Relaxed structures from a DFT study of Rh on Ga's site in GaP (F-43m)

They can include metastable forms and reference structures, such as a clean host or a free molecule. Learned potentials proposed many of the starting structures, and made any amorphous part.

A periodic cell (Ga26P27Rh), relaxed in r2SCAN:
54
Lattice="-8.178 0 8.178 0 8.178 8.178 -8.178 8.178 0" pbc="T T T"
Ga -2.707 0.047 2.707
Ga -2.704 5.39 2.708
Ga -8.169 5.513 2.705
Ga -8.143 10.861 2.738
Ga -5.373 8.142 2.808
P -4.088 4.065 4.09
P -6.791 6.796 4.124
P -9.527 9.536 4.112
Ga -10.905 5.46 5.449
Ga -2.799 8.15 5.377
Ga -5.473 0.048 5.469
Ga -5.47 5.39 5.475
Ga -8.166 8.166 5.467
Ga -10.894 10.913 5.46
Ga -5.456 10.914 5.457
P -6.831 4.015 6.833
P -9.531 6.798 6.826
P -4.118 6.8 6.794
P -12.244 9.536 6.827
P -6.817 9.548 6.82
P -9.537 12.284 6.817
Ga -2.738 10.867 8.141
Rh -8.178 0.212 8.178
Ga -8.178 5.414 8.177
Ga -13.654 5.513 8.192
Ga -2.697 5.515 8.163
Ga -10.891 8.166 8.189
Ga -5.464 8.168 8.168
Ga -13.622 10.857 8.21
Ga -8.176 10.921 8.18
P -9.434 15.117 9.445
P -9.521 4.015 9.526
P -6.825 6.798 9.53
P -9.537 9.548 9.538
P -4.109 9.539 9.528
P -12.251 12.288 9.545
P -6.817 12.287 9.542
P -12.233 6.797 9.566
P -14.917 9.379 9.625
Ga -5.451 5.461 10.904
Ga -8.187 8.168 10.889
Ga -10.899 10.915 10.899
Ga -5.462 10.913 10.894
P -9.561 6.801 12.236
P -6.829 9.54 12.245
P -9.546 12.291 12.247
P -12.266 9.572 12.267
P -14.987 12.29 12.285
P -12.267 15.009 12.268
Ga -8.217 10.867 13.616
Ga -8.19 5.515 13.655
P -9.623 9.412 14.905
P -12.285 12.292 14.987
P -15.09 15.116 15.099

A periodic cell (Ga26P27Rh, atomic moments summing to 1.3 μB), relaxed in r2SCAN:
54
Lattice="-8.178 0 8.178 0 8.178 8.178 -8.178 8.178 0" pbc="T T T"
Ga -5.453 5.446 0.014
Rh -8.171 8.173 0.005
Ga -2.693 0.018 2.694
Ga -5.446 2.722 2.731
Ga -8.165 5.445 2.728
P -4.089 4.087 4.089
P -6.81 6.817 4.085
P -9.531 9.54 4.087
Ga -2.734 2.721 5.445
Ga -0.015 5.446 5.45
Ga -5.45 5.459 5.449
Ga -8.173 8.177 5.45
Ga -5.486 0.018 5.483
Ga -8.181 2.736 5.46
Ga -10.902 5.459 5.453
P -6.816 4.099 6.816
P -9.541 6.821 6.816
P -4.082 6.817 6.81
P -12.271 9.54 6.824
P -6.811 9.54 6.814
P -9.546 12.249 6.809
Ga -10.893 2.734 8.175
Ga -5.46 2.738 8.178
Ga -2.724 5.447 8.162
Ga -8.178 5.463 8.178
Ga -10.908 8.177 8.183
Ga -5.448 8.177 8.172
Ga -8.178 10.901 8.177
P -9.54 4.098 9.54
P -12.272 6.816 9.546
P -6.813 6.821 9.542
P -15.014 9.522 9.525
P -9.543 9.54 9.543
P -4.085 9.54 9.533
P -6.811 12.25 9.546
P -9.475 14.978 9.481
P -12.267 12.27 9.552
Ga -8.178 2.739 10.898
Ga -10.907 5.459 10.906
Ga -5.454 5.46 10.903
Ga -13.637 8.2 10.899
Ga -8.184 8.177 10.906
Ga -10.906 10.903 10.909
P -9.546 6.816 12.272
P -12.265 9.546 12.269
P -6.823 9.541 12.269
P -14.983 12.269 12.267
P -9.549 12.269 12.27
P -12.266 15.002 12.268
Ga -10.893 8.202 13.639
Ga -13.626 10.903 13.627
P -9.511 9.517 15.017
P -12.263 12.268 14.985
P -15.057 14.977 15.053

A periodic cell (Ga26P27Rh, charge +2), relaxed in r2SCAN:
54
Lattice="-8.178 0 8.178 0 8.178 8.178 -8.178 8.178 0" pbc="T T T"
Ga -5.425 5.442 0.042
Ga -2.723 2.738 0.06
Ga -5.45 2.745 2.73
Ga -0.054 2.743 2.727
Ga -2.738 5.461 2.737
Ga -5.448 8.16 2.729
Ga -2.754 0.059 2.753
Ga -8.14 5.442 2.751
P -4.089 4.092 4.09
P -6.817 6.824 4.097
P -9.538 9.54 4.104
Ga -5.425 0.059 5.424
Ga -2.729 2.744 5.448
Ga -0.042 5.444 5.426
Ga -5.443 5.462 5.439
Ga -2.728 8.16 5.449
Ga -8.126 2.736 5.455
Ga -10.889 5.455 5.466
Ga -8.177 8.182 5.464
Ga -5.458 10.896 5.46
P -6.815 4.112 6.814
P -9.539 6.819 6.818
P -4.101 6.825 6.815
P -12.25 9.54 6.816
P -6.817 9.543 6.818
P -9.537 12.263 6.819
Ga -5.45 2.743 8.117
Ga -2.754 5.444 8.132
Ga -8.177 5.472 8.177
Ga -10.892 8.183 8.179
Ga -5.465 8.183 8.177
Ga -8.178 10.902 8.178
Rh -8.171 16.278 8.184
P -9.539 4.113 9.542
P -12.256 6.824 9.54
P -6.817 6.819 9.54
P -15.064 9.492 9.466
P -9.537 9.543 9.538
P -4.105 9.54 9.541
P -6.819 12.264 9.538
P -9.537 15.018 9.533
P -12.275 12.251 9.555
Ga -5.465 5.458 10.89
Ga -8.178 8.184 10.892
Ga -10.896 10.895 10.899
P -9.539 6.824 12.257
P -6.815 9.541 12.254
P -12.266 9.557 12.269
P -14.978 12.253 12.26
P -9.552 12.25 12.278
P -12.265 14.965 12.269
P -12.253 12.249 14.982
P -14.998 15.017 14.999
P -9.462 9.479 15.076

A periodic cell (Ga26P27Rh, charge -2), relaxed in r2SCAN:
54
Lattice="-8.178 0 8.178 0 8.178 8.178 -8.178 8.178 0" pbc="T T T"
P -4.09 4.072 4.089
P -6.809 6.805 4.076
P -9.515 9.547 4.069
Ga -8.169 8.173 5.437
Ga -10.921 10.866 5.447
Ga -5.45 5.456 5.458
Ga -8.168 13.626 5.475
P -6.818 4.087 6.818
P -9.546 6.824 6.816
P -4.057 6.807 6.809
P -12.301 9.536 6.84
P -6.801 9.538 6.806
P -9.554 12.231 6.8
Rh -8.172 0.064 8.182
Ga -8.178 5.456 8.178
Ga -10.929 8.171 8.191
Ga -5.428 8.17 8.165
Ga -13.665 10.909 8.242
Ga -8.178 10.897 8.177
Ga -10.855 13.637 8.198
Ga -5.501 13.635 8.154
P -9.379 14.985 9.413
P -9.535 4.088 9.54
P -12.301 6.807 9.546
P -6.808 6.823 9.543
P -15.01 9.516 9.547
P -9.553 9.538 9.55
P -4.056 9.536 9.518
P -12.26 12.288 9.549
P -6.804 12.234 9.555
Ga -10.805 16.336 10.82
Ga -10.909 5.457 10.896
Ga -13.66 8.235 10.89
Ga -8.187 8.174 10.918
Ga -16.291 10.919 10.884
Ga -10.923 10.912 10.924
Ga -5.438 10.869 10.906
Ga -13.611 13.645 10.917
Ga -8.193 13.626 10.88
P -9.548 6.805 12.278
P -12.265 9.53 12.27
P -6.838 9.547 12.286
P -14.976 12.291 12.272
P -9.553 12.285 12.265
P -12.264 15.045 12.27
Ga -10.872 8.237 13.646
Ga -13.608 10.913 13.612
Ga -10.919 13.64 13.619
Ga -8.243 10.913 13.654
Ga -13.729 16.336 13.713
P -9.516 9.51 14.997
P -12.268 12.284 14.988
P -15.154 14.982 15.12
Ga -10.865 10.904 16.292

A periodic cell (Ga26P27Rh, charge -2, atomic moments summing to 1.4 μB), relaxed in r2SCAN:
54
Lattice="-8.178 0 8.178 0 8.178 8.178 -8.178 8.178 0" pbc="T T T"
P -4.087 4.077 4.091
P -6.804 6.804 4.096
P -9.539 9.536 4.094
Ga -8.173 8.171 5.449
Ga -5.468 5.427 5.471
Ga -10.893 10.907 5.464
P -6.821 4.033 6.823
P -9.535 6.799 6.821
P -4.091 6.805 6.807
P -12.264 9.535 6.818
P -6.814 9.544 6.816
P -9.536 12.291 6.817
Rh -8.183 0.168 8.174
Ga -8.177 5.413 8.178
Ga -10.907 8.171 8.183
Ga -5.448 8.172 8.173
Ga -13.637 10.858 8.235
Ga -8.176 10.925 8.18
Ga -10.862 13.689 8.218
P -9.532 4.034 9.535
P -6.82 6.801 9.536
P -9.54 9.544 9.542
P -4.089 9.535 9.54
P -12.256 12.279 9.539
P -6.817 12.294 9.542
P -9.454 15.087 9.465
P -12.261 6.804 9.551
P -14.958 9.461 9.581
Ga -10.886 5.427 10.886
Ga -13.61 8.196 10.925
Ga -8.182 8.172 10.907
Ga -16.3 10.858 10.898
Ga -10.912 10.913 10.915
Ga -5.462 10.907 10.892
Ga -13.625 13.621 10.909
Ga -8.221 13.687 10.87
Ga -10.872 16.33 10.875
P -9.549 6.804 12.263
P -12.266 9.542 12.267
P -6.815 9.536 12.264
P -14.994 12.278 12.277
P -9.538 12.278 12.258
P -12.267 14.996 12.267
Ga -10.922 8.198 13.61
Ga -13.619 10.913 13.622
Ga -8.234 10.861 13.633
Ga -10.91 13.619 13.623
Ga -16.313 13.689 13.668
Ga -13.661 16.331 13.66
P -9.583 9.48 14.946
P -12.277 12.28 14.997
P -15.072 15.089 15.077
Ga -10.899 10.862 16.298
Ga -13.668 13.688 16.315

A periodic cell (Ga26P27Rh, charge -4), relaxed in r2SCAN:
54
Lattice="-8.178 0 8.178 0 8.178 8.178 -8.178 8.178 0" pbc="T T T"
P -4.088 4.1 4.089
P -6.821 6.819 4.066
P -9.546 9.538 4.08
Ga -8.176 8.175 5.439
Ga -5.468 5.472 5.467
Ga -10.889 10.916 5.468
P -6.812 4.054 6.815
P -9.545 6.797 6.811
P -4.064 6.819 6.823
P -12.278 9.541 6.812
P -6.804 9.552 6.806
P -9.534 12.307 6.823
Rh -8.18 0.013 8.184
Ga -8.178 5.417 8.176
Ga -10.917 8.177 8.178
Ga -5.438 8.177 8.178
Ga -8.176 10.931 8.178
Ga -13.67 10.85 8.267
Ga -10.855 13.683 8.268
P -9.54 4.054 9.542
P -12.29 6.819 9.533
P -6.814 6.799 9.542
P -15.061 9.461 9.478
P -4.075 9.54 9.545
P -9.549 9.554 9.55
P -12.277 12.269 9.536
P -6.82 12.309 9.535
P -9.482 15.077 9.491
Ga -10.888 5.472 10.886
Ga -8.178 8.178 10.916
Ga -13.678 8.271 10.855
Ga -16.272 10.848 10.866
Ga -10.934 10.925 10.937
Ga -5.468 10.916 10.886
Ga -13.622 13.602 10.915
Ga -8.266 13.684 10.856
Ga -10.877 16.286 10.88
P -9.532 6.818 12.289
P -12.265 9.519 12.269
P -6.809 9.54 12.278
P -15 12.268 12.257
P -9.529 12.263 12.276
P -12.27 14.968 12.267
Ga -13.597 10.925 13.598
Ga -10.915 13.594 13.616
Ga -10.852 8.272 13.68
Ga -8.266 10.846 13.671
Ga -16.268 13.684 13.679
Ga -13.658 16.287 13.657
P -12.257 12.265 15.004
P -9.463 9.455 15.064
P -15.054 15.082 15.052
Ga -10.858 10.846 16.264
Ga -13.681 13.686 16.265

A periodic cell (Ga26P27Rh, charge -3, atomic moments summing to 0.7 μB), relaxed in r2SCAN:
54
Lattice="-8.178 0 8.178 0 8.178 8.178 -8.178 8.178 0" pbc="T T T"
P -4.086 4.083 4.086
P -6.813 6.806 4.065
P -9.53 9.54 4.074
Ga -8.168 8.172 5.433
Ga -5.457 5.461 5.459
Ga -10.901 10.892 5.456
P -6.812 4.069 6.816
P -9.541 6.812 6.811
P -4.057 6.806 6.813
P -12.287 9.536 6.818
P -6.799 9.54 6.803
P -9.537 12.263 6.811
Rh -8.164 0.069 8.17
Ga -8.173 5.44 8.175
Ga -10.923 8.172 8.18
Ga -5.427 8.172 8.167
Ga -8.175 10.903 8.176
Ga -10.848 13.654 8.232
Ga -13.66 10.879 8.25
P -9.425 15.034 9.44
P -9.533 4.071 9.536
P -12.29 6.806 9.536
P -6.807 6.814 9.54
P -15.019 9.497 9.522
P -9.55 9.537 9.548
P -4.063 9.536 9.531
P -12.263 12.276 9.542
P -6.81 12.264 9.537
Ga -10.834 16.302 10.842
Ga -10.894 5.461 10.89
Ga -13.66 8.243 10.873
Ga -8.179 8.175 10.918
Ga -16.282 10.882 10.875
Ga -10.923 10.915 10.927
Ga -5.451 10.89 10.894
Ga -13.617 13.62 10.912
Ga -8.228 13.65 10.856
P -9.533 6.804 12.283
P -12.262 9.524 12.266
P -6.816 9.538 12.283
P -14.986 12.273 12.263
P -9.537 12.273 12.266
P -12.261 15.005 12.263
Ga -13.6 10.915 13.604
Ga -10.912 13.615 13.617
Ga -10.863 8.245 13.654
Ga -8.247 10.879 13.657
Ga -16.299 13.648 13.667
Ga -13.691 16.296 13.686
P -9.502 9.491 15.015
P -12.257 12.269 14.992
P -15.092 15.019 15.086
Ga -10.861 10.874 16.277
Ga -13.673 13.65 16.295

A periodic cell (Ga26P27Rh, charge -1, atomic moments summing to 0.7 μB), relaxed in r2SCAN:
54
Lattice="-8.178 0 8.178 0 8.178 8.178 -8.178 8.178 0" pbc="T T T"
Ga -2.667 0.009 2.672
Ga -8.176 5.481 2.696
P -4.084 4.074 4.087
P -6.795 6.797 4.097
P -9.52 9.538 4.088
Ga -8.163 8.167 5.448
Ga -10.902 10.892 5.45
Ga -5.501 0.008 5.499
Ga -5.459 5.423 5.468
P -6.821 4.045 6.821
P -9.533 6.807 6.816
P -4.087 6.803 6.802
P -12.265 9.535 6.829
P -6.806 9.54 6.81
P -9.538 12.254 6.806
Rh -8.174 0.143 8.169
Ga -8.171 5.432 8.173
Ga -10.903 8.167 8.185
Ga -5.444 8.169 8.167
Ga -13.636 10.879 8.222
Ga -8.173 10.905 8.177
Ga -10.859 13.665 8.174
P -9.404 15.05 9.425
P -9.523 4.048 9.529
P -6.812 6.807 9.535
P -9.539 9.539 9.541
P -4.077 9.538 9.521
P -12.247 12.286 9.54
P -6.805 12.256 9.546
P -12.258 6.802 9.553
P -14.948 9.45 9.589
Ga -10.885 5.424 10.886
Ga -13.595 8.183 10.939
Ga -8.181 8.169 10.902
Ga -16.303 10.88 10.895
Ga -10.905 10.91 10.908
Ga -5.444 10.891 10.9
Ga -13.618 13.633 10.906
P -9.54 12.287 12.248
P -9.547 6.802 12.257
P -6.824 9.538 12.264
P -12.261 9.55 12.266
P -14.982 12.284 12.275
P -12.261 15.016 12.265
Ga -10.929 8.187 13.594
Ga -13.618 10.911 13.622
Ga -8.225 10.884 13.627
Ga -10.905 13.631 13.621
Ga -16.348 13.657 13.654
P -9.582 9.473 14.932
P -12.275 12.287 14.987
P -15.108 15.041 15.108
Ga -10.889 10.885 16.299
Ga -13.659 13.66 16.351

A periodic cell (Ga26P27Rh, charge -1, atomic moments summing to 2 μB), relaxed in r2SCAN:
54
Lattice="-8.178 0 8.178 0 8.178 8.178 -8.178 8.178 0" pbc="T T T"
Ga -5.449 2.731 2.721
P -4.083 4.093 4.086
P -6.81 6.816 4.08
P -9.537 9.541 4.083
Ga -2.719 2.731 5.449
Ga -5.45 5.459 5.449
Ga -8.173 8.179 5.443
P -6.809 4.086 6.812
P -9.536 6.813 6.811
P -4.079 6.815 6.812
P -12.261 9.541 6.81
P -6.809 9.541 6.812
P -9.536 12.274 6.812
Ga -8.174 5.448 8.175
Ga -10.904 8.178 8.176
Ga -5.442 8.178 8.175
Ga -13.641 10.889 8.189
Ga -8.173 10.913 8.174
Ga -10.892 13.641 8.191
Rh -8.169 16.328 8.176
P -9.536 4.085 9.54
P -12.267 6.816 9.538
P -6.808 6.813 9.539
P -15.017 9.51 9.507
P -9.534 9.541 9.538
P -4.082 9.541 9.541
P -12.267 12.259 9.539
P -6.81 12.273 9.539
P -9.522 15.003 9.526
Ga -10.897 5.46 10.898
Ga -13.64 8.207 10.885
Ga -8.174 8.178 10.906
Ga -16.334 10.888 10.884
Ga -10.904 10.905 10.907
Ga -13.625 13.623 10.902
Ga -8.192 13.641 10.894
Ga -10.891 16.344 10.892
P -9.535 6.814 12.27
P -12.259 9.539 12.265
P -6.807 9.541 12.266
P -14.987 12.259 12.259
P -9.536 12.258 12.271
P -12.261 14.986 12.264
Ga -10.881 8.206 13.644
Ga -13.618 10.905 13.621
Ga -8.19 10.887 13.645
Ga -16.333 13.642 13.635
Ga -10.9 13.622 13.626
Ga -13.632 16.347 13.634
P -9.5 9.506 15.024
P -12.255 12.258 14.991
P -14.997 15.004 15.002
Ga -10.88 10.886 16.336
Ga -13.633 13.641 16.336

A periodic cell (Ga26P27Rh, charge +1, atomic moments summing to 0.7 μB), relaxed in r2SCAN:
54
Lattice="-8.178 0 8.178 0 8.178 8.178 -8.178 8.178 0" pbc="T T T"
Ga -2.73 2.721 0.01
Ga -5.446 5.469 0.032
Ga -2.732 0.049 2.732
Ga -5.452 2.737 2.726
Ga -0.019 2.718 2.73
Ga -2.722 5.439 2.725
Ga -8.15 5.467 2.735
Ga -5.418 8.156 2.761
P -4.088 4.084 4.09
P -6.807 6.814 4.109
P -9.536 9.539 4.107
Ga -5.448 0.05 5.444
Ga -0.03 5.472 5.447
Ga -2.757 8.165 5.421
Ga -2.726 2.74 5.452
Ga -5.453 5.439 5.456
Ga -10.898 5.454 5.458
Ga -8.173 8.177 5.465
Ga -5.453 10.902 5.455
P -6.824 4.075 6.82
P -9.537 6.81 6.819
P -4.105 6.819 6.809
P -12.249 9.537 6.819
P -6.815 9.547 6.818
P -9.536 12.269 6.817
Ga -2.728 5.473 8.144
Rh -8.176 0.031 8.181
Ga -5.451 2.716 8.155
Ga -8.178 5.451 8.178
Ga -10.891 8.177 8.183
Ga -5.463 8.179 8.175
Ga -8.177 10.908 8.18
P -9.534 4.074 9.534
P -12.246 6.815 9.55
P -6.818 6.811 9.538
P -14.989 9.445 9.548
P -9.539 9.547 9.541
P -4.101 9.541 9.535
P -12.264 12.266 9.548
P -6.815 12.269 9.542
P -9.491 15.044 9.505
Ga -5.459 5.456 10.897
Ga -8.181 8.178 10.893
Ga -10.901 10.903 10.902
P -9.547 6.818 12.251
P -6.822 9.542 12.254
P -12.268 9.557 12.265
P -14.984 12.267 12.271
P -9.55 12.271 12.261
P -12.266 14.983 12.268
Ga -8.171 10.9 13.624
P -9.544 9.462 14.985
P -12.271 12.271 14.986
P -15.031 15.045 15.042

A periodic cell (Ga63P64Rh), relaxed in r2SCAN:
128
Lattice="-10.904 0 10.904 0 10.904 10.904 -10.904 10.904 0" pbc="T T T"
Ga -5.461 5.46 -0.002
Ga -2.694 0.025 2.695
Ga -2.708 5.411 2.709
Ga -8.181 5.461 2.723
Ga -10.891 8.243 2.695
Ga -5.435 8.157 2.726
Ga -10.869 13.583 2.723
Ga -8.084 10.892 2.821
P -4.087 4.079 4.088
P -6.811 6.808 4.092
P -9.518 9.536 4.115
P -12.257 12.264 4.099
Ga -13.626 8.186 5.448
Ga -2.726 8.159 5.436
Ga -5.452 0.011 5.452
Ga -5.451 5.446 5.453
Ga 0.001 5.46 5.46
Ga -8.177 8.156 5.471
Ga -10.896 10.899 5.46
Ga -5.452 10.897 5.452
Ga -13.626 13.631 5.454
Ga -8.174 13.641 5.467
P -6.816 4.079 6.817
P -9.543 6.794 6.831
P -4.09 6.809 6.813
P -12.265 9.539 6.822
P -6.816 9.533 6.818
P -14.992 12.268 6.817
P -9.539 12.27 6.821
P -12.266 14.997 6.817
Ga -2.817 10.897 8.085
Ga -8.21 0.025 8.208
Ga -8.195 5.411 8.196
Ga -2.722 5.46 8.181
Ga -16.361 8.186 8.183
Ga -10.905 8.171 8.182
Ga -5.467 8.159 8.179
Ga -13.628 10.907 8.18
Ga -8.178 10.901 8.179
Ga -16.355 13.631 8.182
Ga -10.903 13.636 8.18
Ga -8.19 16.382 8.19
P -12.263 6.801 9.545
P -6.83 6.795 9.543
P -14.987 9.539 9.544
P -9.542 9.537 9.542
P -4.11 9.54 9.52
P -12.265 12.27 9.543
P -6.82 12.271 9.539
P -14.991 14.997 9.541
P -9.544 15.003 9.545
P -12.267 17.738 9.54
P -9.558 4.029 9.556
P -17.711 12.263 9.55
Rh -10.905 0.218 10.903
Ga -10.904 5.426 10.904
Ga -5.444 5.459 10.904
Ga -19.116 8.244 10.917
Ga -13.626 8.171 10.903
Ga -8.182 8.171 10.905
Ga -2.689 8.246 10.889
Ga -16.349 10.899 10.912
Ga -10.904 10.903 10.904
Ga -5.459 10.9 10.896
Ga -19.089 13.579 10.938
Ga -13.628 13.636 10.905
Ga -8.179 13.636 10.903
Ga -2.723 13.585 10.866
Ga -10.903 16.376 10.905
P -12.15 20.569 12.16
P -12.25 4.029 12.251
P -14.977 6.794 12.266
P -9.545 6.802 12.263
P -17.695 9.537 12.29
P -12.266 9.537 12.266
P -6.82 9.539 12.264
P -14.987 12.27 12.269
P -9.543 12.271 12.265
P -4.096 12.264 12.257
P -17.719 14.99 12.274
P -12.263 15.003 12.263
P -6.817 14.998 12.267
P -9.539 17.739 12.269
P -14.971 17.754 12.254
P -20.365 12.12 12.353
Ga -10.903 8.171 13.626
Ga -5.447 8.185 13.625
Ga -13.63 10.901 13.63
Ga -8.18 10.906 13.627
Ga -16.341 13.641 13.633
Ga -10.905 13.636 13.628
Ga -5.453 13.631 13.625
Ga -19.079 16.359 13.633
Ga -13.618 16.382 13.618
P -12.265 6.795 14.978
P -14.991 9.533 14.991
P -9.543 9.539 14.987
P -17.675 12.295 15.037
P -12.27 12.271 14.988
P -6.816 12.268 14.991
P -20.436 14.992 14.995
P -14.984 15.023 14.983
P -9.541 14.998 14.991
P -17.718 17.731 14.993
P -12.256 17.753 14.972
P -14.975 20.455 14.976
Ga -10.912 10.901 16.348
Ga -13.635 13.642 16.341
Ga -10.907 16.365 16.347
Ga -8.182 8.185 16.36
Ga -8.183 13.631 16.354
Ga -16.356 16.368 16.356
P -12.288 9.539 17.696
P -15.037 12.295 17.675
P -9.551 12.265 17.71
P -17.729 15.022 17.728
P -12.277 14.995 17.714
P -14.995 17.732 17.718
P -20.458 17.754 17.74
P -17.736 20.455 17.736
Ga -10.918 8.245 19.115
Ga -16.37 13.642 19.077
Ga -10.942 13.587 19.081
Ga -13.634 16.36 19.078
P -12.35 12.139 20.355
P -14.996 14.994 20.436
P -17.74 17.753 20.457
P -20.556 20.57 20.558

A periodic cell (Ga63P64Rh, charge +2), relaxed in r2SCAN:
128
Lattice="-10.904 0 10.904 0 10.904 10.904 -10.904 10.904 0" pbc="T T T"
Ga -2.729 2.733 0.041
Ga -5.449 5.45 0.012
Ga -8.168 8.172 0.028
Ga -2.748 0.045 2.744
Ga -5.461 2.738 2.733
Ga -0.039 2.736 2.727
Ga -8.175 5.451 2.73
Ga -2.737 5.463 2.736
Ga -10.879 8.173 2.735
Ga -5.449 8.176 2.733
Ga -8.179 10.883 2.724
P -4.09 4.089 4.09
P -6.816 6.815 4.087
P -9.543 9.543 4.091
P -12.266 12.267 4.099
Ga -8.173 2.737 5.445
Ga -0.013 5.451 5.449
Ga -2.734 8.175 5.448
Ga -5.453 0.022 5.452
Ga -2.732 2.737 5.458
Ga -10.894 5.45 5.455
Ga -5.453 5.456 5.451
Ga -13.627 8.179 5.457
Ga -8.172 8.176 5.454
Ga -10.903 10.902 5.461
Ga -5.452 10.903 5.452
Ga -8.181 13.627 5.454
P -6.814 4.089 6.813
P -9.542 6.817 6.813
P -4.088 6.815 6.816
P -12.267 9.539 6.815
P -6.814 9.543 6.812
P -14.991 12.266 6.816
P -9.541 12.266 6.815
P -12.265 14.994 6.816
Ga -8.159 0.045 8.157
Ga -10.868 2.732 8.177
Ga -5.445 2.737 8.17
Ga -13.628 5.453 8.18
Ga -8.169 5.462 8.166
Ga -2.731 5.45 8.173
Ga -16.351 8.179 8.18
Ga -10.904 8.179 8.179
Ga -5.457 8.175 8.169
Ga -0.03 8.172 8.166
Ga -13.628 10.903 8.179
Ga -8.178 10.903 8.177
Ga -2.725 10.881 8.18
Ga -10.904 13.629 8.178
Ga -5.454 13.627 8.18
Ga -8.182 16.351 8.181
P -9.541 4.102 9.539
P -12.269 6.815 9.539
P -6.815 6.817 9.541
P -14.992 9.539 9.54
P -9.54 9.54 9.539
P -4.096 9.543 9.541
P -17.706 12.267 9.541
P -12.267 12.266 9.541
P -6.816 12.267 9.54
P -14.991 14.994 9.543
P -9.543 14.992 9.542
P -12.265 17.715 9.543
Ga -8.175 2.736 10.86
Ga -10.904 5.466 10.903
Ga -5.456 5.451 10.889
Ga -13.629 8.179 10.904
Ga -8.18 8.179 10.903
Ga -2.74 8.172 10.871
Ga -16.346 10.903 10.905
Ga -10.904 10.903 10.904
Ga -5.464 10.903 10.903
Ga -13.629 13.629 10.903
Ga -8.179 13.629 10.904
Ga -10.904 16.349 10.904
Rh -10.9 21.763 10.907
P -20.512 12.218 12.197
P -12.249 20.49 12.241
P -12.268 4.103 12.267
P -14.994 6.817 12.266
P -9.54 6.815 12.268
P -17.715 9.543 12.265
P -12.268 9.54 12.268
P -6.816 9.539 12.267
P -14.992 12.267 12.268
P -9.541 12.267 12.267
P -4.103 12.268 12.266
P -17.729 14.981 12.271
P -12.266 14.991 12.266
P -6.817 14.995 12.265
P -14.991 17.719 12.273
P -9.544 17.716 12.264
Ga -8.181 5.454 13.627
Ga -10.905 8.179 13.628
Ga -5.458 8.179 13.627
Ga -13.63 10.903 13.63
Ga -8.18 10.904 13.628
Ga -16.354 13.627 13.627
Ga -10.904 13.629 13.629
Ga -13.626 16.351 13.626
P -12.267 6.817 14.994
P -14.995 9.543 14.995
P -9.541 9.539 14.992
P -17.729 12.272 14.982
P -12.268 12.266 14.993
P -6.818 12.267 14.991
P -20.441 14.981 14.983
P -14.994 14.992 14.993
P -9.544 14.994 14.991
P -17.719 17.715 14.993
P -12.274 17.72 14.99
P -14.993 20.436 14.992
Ga -8.181 8.179 16.35
Ga -10.905 10.903 16.346
Ga -13.628 13.627 16.354
Ga -16.356 16.355 16.356
P -12.267 9.543 17.715
P -14.982 12.272 17.73
P -9.543 12.267 17.708
P -17.718 14.992 17.718
P -12.272 14.98 17.73
P -20.439 17.72 17.722
P -14.993 17.715 17.718
P -17.72 20.436 17.719
P -14.982 14.98 20.44
P -17.722 17.72 20.438
P -12.197 12.21 20.519
P -20.468 20.49 20.466
